First-principles data

At the HSE06 hybrid DFT level, triclinic Ta₂NiTe₂O₁₀ (space group P1̄, #2) shows a theoretical band gap of 4.39 eV.
At the r2SCAN+U level, orthorhombic FeCoSr₂O₆ (space group Cmmm, #65) shows a theoretical band gap of 0.00 eV.
At the HSE06 hybrid DFT level, tetragonal RhCs₂Br₂Cl₄ (space group I4/mmm, #139) shows a theoretical band gap of 0.83 eV.
At the r2SCAN meta-GGA level, La2Y3S4 (space group C2/m) shows a theoretical band gap of 0.00 eV.
At the HSE06 hybrid DFT level, tetragonal Zn₄RbAs₃ (space group P4/mmm, #123) shows a theoretical band gap of 0.69 eV. In experiments on it, the band gap is 0.58 eV (polycrystal, Arrhenius fit of intrinsic resistivity above 595 K).
At the HSE06 hybrid DFT level, monoclinic Y₃GdO₆ (space group C2, #5) shows a theoretical band gap of 5.48 eV.
According to HSE06 hybrid DFT, monoclinic Y₃TiO₈H₃ (space group P2₁/m, #11) has a theoretical band gap of 5.79 eV.
According to r2SCAN+U, Mg2TaMoO6 (space group P21/m) has a theoretical band gap of 2.43 eV.